Comparing methods with experiment: C12

pyrite FeS2 (Pa-3). Experiment gives 31 GPa (single crystal, 300 K). Calculations give 29.8 GPa with r2SCAN, 14.9 GPa with PBE0, 51.5 GPa with LDA, 15 GPa with HSE06 and 46.19 GPa with PBEsol.

LiBaF3 (Pm-3m). Measurements give 46.5 GPa. Calculations give 41.8 GPa with SevenNet-0+D3(BJ) (machine-learned potential), 49.08 GPa with PBEsol, 49.8 GPa with r2SCAN and 44.2 GPa with PBE+D3.

Fe (Im-3m). Experiment gives 140 GPa (α, 298 K). Calculations give 169.6 GPa with PBEsol, 195.2 GPa with LDA, 135.7 GPa with PBE, 135.7 GPa with EAM (force field) and 81.94 GPa with PET-OMat-S (machine-learned potential).

omega-Ti. In the lab it is 90.2 GPa (300 K, measured polycrystal stiffness). Calculations give 87.45 GPa with PBEsol, 97.95 GPa with LDA, 100.5 GPa with EAM (force field), 84 GPa with r2SCAN and 89.5 GPa with PW91.